DFT (PBEsol) run on WC-type TaC (P-6m2) finished: formation enthalpy = -0.26 eV atom⁻¹; vs expt.: TaC (Fm-3m): formation enthalpy = -34.3 kcal/mol (298 K)
TPSS run on ordered Au₂PbP₁.₅Sb₀.₅ (Cm) (remark: doubtful: it includes the strain energy of another functional's geometry) finished: formation enthalpy = 0.05 eV atom⁻¹
DFT (PBEsol) run on PtNi₆ (C2/m) (remark: doubtful: it includes the strain energy of another functional's geometry) finished: formation enthalpy = 0.00 eV atom⁻¹
SevenNet-l3i5 (machine-learned potential) run on Ca₂Zr₂SO₅ (Pmn2₁) finished: formation enthalpy = -2.95 eV atom⁻¹
DFT (PBE) run on Zn₃O₂S (Imm2) finished: formation enthalpy = -1.16 eV atom⁻¹
RPBE run on TiSiC₂ (P3m1) (remark: doubtful: it includes the strain energy of another functional's geometry) finished: formation enthalpy = -0.12 eV atom⁻¹
DFT (r2SCAN) run on ordered Ta₀.₅Nb₀.₅MoS₄, sheet (remark: doubtful: it includes the strain energy of another functional's geometry) finished: formation enthalpy = -1.07 eV atom⁻¹
BLYP run on Li₂NbBiO₆ (R-3) (remark: doubtful: it includes the strain energy of another functional's geometry) finished: formation enthalpy = -1.87 eV atom⁻¹
DFT (PBEsol) run on K₅CuSb₂ (R-3m) finished: formation enthalpy = -0.35 eV atom⁻¹
PET-MAD-S 1.6 (machine-learned potential) run on Sb₂STe₂ (P2₁/m) finished: formation enthalpy = -0.15 eV atom⁻¹
PET-OMat-S (machine-learned potential) run on ordered Si₀.₅Ge₀.₁Sn₀.₄ (R3m) finished: formation enthalpy = 0.13 eV atom⁻¹
DFT (PBEsol) run on CdZn3S2Se2 (Cmm2) finished: formation enthalpy = -0.68 eV atom⁻¹
DFT (LDA) run on ScInTa₂O₈ (Cm) (remark: doubtful: it includes the strain energy of another functional's geometry) finished: formation enthalpy = -3.00 eV atom⁻¹
r2SCAN+D3(BJ) run on ordered W₀.₅Mo₀.₅SSe (P-6m2) finished: formation enthalpy = -0.82 eV atom⁻¹
PBE+D3(BJ) run on Li₃Ag₂F₅ (Immm) (remark: doubtful: it includes the strain energy of another functional's geometry) finished: formation enthalpy = -2.03 eV atom⁻¹
DFT (r2SCAN) run on Ge2Sb2Se5 (P-3m1), sheet, 1 layer (remark: doubtful: it includes the strain energy of another functional's geometry) finished: formation enthalpy = -0.21 eV atom⁻¹
SevenNet-l3i5 (machine-learned potential) run on La₂LuScO₆ (R3) finished: formation enthalpy = -3.44 eV atom⁻¹
DFT (PBEsol) run on Au₂Ag₇InSn₂ (Amm2) finished: formation enthalpy = 0.03 eV atom⁻¹
DFT (LDA) run on PbSn₃O₄ (Pmm2), sheet, 1 monolayer finished: formation enthalpy = -1.25 eV atom⁻¹
MACE-MPA-0+D3(BJ) (machine-learned potential) run on ordered K₀.₅Li₀.₅BiO₃ (R32) finished: formation enthalpy = -1.33 eV atom⁻¹
MACE-MPA-0+D3(BJ) (machine-learned potential) run on CaGa₄O₇ (C2/c) finished: formation enthalpy = -2.31 eV atom⁻¹
revTPSS run on ordered AlP₀.₅As₀.₅ (R3m) (remark: doubtful: it includes the strain energy of another functional's geometry) finished: formation enthalpy = -0.51 eV atom⁻¹
DFT (PBEsol) run on ordered Cd₀.₆Zn₀.₄S₀.₆Te₀.₃Se₀.₁ (P1) finished: formation enthalpy = -0.56 eV atom⁻¹
DFT (PBE) run on Co₄Ni₂PtCu₅ (Pmm2) finished: formation enthalpy = 0.07 eV atom⁻¹
PET-OMat-S (machine-learned potential) run on RuCoNi (P2₁/m) finished: formation enthalpy = 0.14 eV atom⁻¹
DFT (PBEsol) run on HfSi₂N₄ (P2₁/m) finished: formation enthalpy = -1.28 eV atom⁻¹
PET-OMat-S (machine-learned potential) run on ordered Ga₀.₂₅Al₀.₇₅Sb (R3m) finished: formation enthalpy = -0.15 eV atom⁻¹
DFT (LDA) run on ordered Ge₀.₆Si₀.₄ (Cm) finished: formation enthalpy = 0.01 eV atom⁻¹
PET-OMat-S+D3(BJ) (machine-learned potential) run on Mg₃Sn₂SiN₆ (P31m) finished: formation enthalpy = -0.64 eV atom⁻¹
WC run on LaYC₂I₂ (Cm), sheet, 1 monolayer (remark: doubtful: it includes the strain energy of another functional's geometry) finished: formation enthalpy = -1.05 eV atom⁻¹
vdW-DF-cx run on NiPt (P-6m2) (remark: doubtful: it includes the strain energy of another functional's geometry) finished: formation enthalpy = 0.01 eV atom⁻¹; vs expt.: NiPt (P4/mmm): formation enthalpy = -19 kJ/mol (298 K, calorimetry)
DFT (PBEsol) run on CrMoO₆ (P2₁/m) (remark: doubtful: it includes the strain energy of another functional's geometry) finished: formation enthalpy = -1.72 eV atom⁻¹